Crystal; Space group; Case; Functional; Remark; Result; measured
ScGe2SbS5; #156; -; DFT (r2SCAN); -; orientationally averaged effective hole mass (harmonic average) 0.818 m0; -
3R-molybdenum(IV) selenide; -; -; rev-vdW-DF2; -; orientationally averaged effective hole mass (harmonic average) 0.972 m0; MoSe2 (P63/mmc): hole mass 0.6 m_e (monolayer, 80 K, micro-ARPES)
MgZnCdO3 (magnesium zinc cadmium oxide); #8; -; DFT-PBEsol; doubtful; orientationally averaged effective hole mass (harmonic average) 0.488 m0; -
Sn3S2Se4; #8; -; DFT (LDA); -; "orientationally averaged effective hole mass (harmonic average) 0.563 m0; shear modulus (VRH average) 22.15 GPa; Young's modulus (Voigt–Reuss–Hill average) 55.79 GPa; ν (Hill average) 0.259"; -
CdCo2Sb2P6O24; #148; -; PBE+U; -; "orientationally averaged effective hole mass (harmonic average) 4.184 m0; maximum spin magnetic moment on a single atom 3.118 Bohr magnetons"; -
1T-SnSe2; P-3m1; sheet, 4 layers; PBE+D3; -; orientationally averaged effective hole mass (harmonic average) 1.017 m0; -
Li2Pd4BiAsO8; #99; -; DFT-PBE; -; "orientationally averaged effective hole mass (harmonic average) 0.986 m0; alloy formation enthalpy from the P4/nmm parent compounds LiPd2BiO4 and LiPd2AsO4 -1.392 meV atom⁻¹"; -
ZnHfO3; R3c; -; PW91; -; orientationally averaged effective hole mass (harmonic average) 2.621 m0; -
poitevinite (H2CuSO5); -; -; LDA+U; -; "orientationally averaged effective hole mass (harmonic average) 2.140 m0; maximum spin magnetic moment on a single atom 0.706 Bohr magnetons"; -
Cd2MgZnS2Se2; #42; -; DFT-PBE; -; "orientationally averaged effective hole mass (harmonic average) 0.330 m0; shear modulus (VRH average) 18.94 GPa; Young's modulus (Voigt–Reuss–Hill average) 50.72 GPa; maximum zone-centre vibrational frequency of the computational cell 305.3 cm-1; alloy formation enthalpy from the Pmm2 parent compounds CdZnSSe and CdMgSSe 0.845 meV atom⁻¹; ν (Hill average) 0.339"; -
2H-stannic sulfide; -; 2D sheet, layer count 1; PBE+D3; -; orientationally averaged effective hole mass (harmonic average) 0.462 m0; -
ordered Sn0.5Ge0.5Te; #8; -; DFT-PBEsol; doubtful: the gap is so narrow that the bands may be inverted; orientationally averaged effective hole mass (harmonic average) 0.044 m0; -
In2AlGaP3As; #38; -; WC; -; orientationally averaged effective hole mass (harmonic average) 0.164 m0; -
SnSi3O8; C2/m; -; DFT-PBE; -; orientationally averaged effective hole mass (harmonic average) 1.374 m0; -
SnGe2SiO8; Pm; -; DFT-PBEsol; -; orientationally averaged effective hole mass (harmonic average) 1.341 m0; -
Ge2NBr; #31; 2D sheet, layer count 1; rev-vdW-DF2; doubtful; orientationally averaged effective hole mass (harmonic average) 0.843 m0; -